MACE-MPA-0 (machine-learned potential) gives MgNi2AuN [P4/mmm] a bulk modulus of 127 GPa.
PBEsol gives Cd2SnO4 [C2/m] a bulk modulus of 81 GPa.
PET-OMAD-S (machine-learned potential) gives ordered Hf0.75Ti0.25TaSi [Amm2] a bulk modulus of 160 GPa.
MACE-MPA-0 (machine-learned potential) predicts that Pt4Cu [I4/m] has a bulk modulus of 227 GPa.
LDA predicts that BiSbSSe2 [P2/m] has a bulk modulus of 46 GPa.
PBEsol gives WCo2Pt [I-4m2] a bulk modulus of 298 GPa.
PBEsol gives Y2Sc4Sn3O2 [I4/mmm] a bulk modulus of 90 GPa.
PET-OMat-S (machine-learned potential) gives BaAs [P-62m] a bulk modulus of 31 GPa.
PET-OMat-S+D3(BJ) (machine-learned potential) predicts that Sb2Te2Se [Cm] has a bulk modulus of 37 GPa. In the lab, Sb2Te2Se (R-3m) shows a bulk modulus of 44 GPa (powder, high-pressure X-ray diffraction).
MACE-MPA-0 (machine-learned potential) gives K2TeBr4I2 [C2/m] a bulk modulus of 7 GPa.
HSE06 gives wurtzite AlAs [P63mc] a bulk modulus of 76 GPa. Measurements on AlAs (F-43m) find a bulk modulus of 74 GPa (X-ray diffraction in a diamond anvil cell).
PET-OMat-S (machine-learned potential) gives Nb2CoSi2 [Immm] a bulk modulus of 201 GPa.